## α-elemental tin (space group Fd-3m, #227)
MACE-MPA-0 (machine-learned potential) results
average volume per atom: 35.8 Å^3/atom
measured: volume = 34.19 Å³/atom (diffraction)

## zinc-blende ZnS (space group F-43m, #216), P = 1.5 GPa
PET-OMAD-S (machine-learned potential) results
average volume per atom: 18.9 Å^3/atom
measured: ZnS (F-43m) at ambient pressure: volume = 20.51 Å³/atom (diffraction)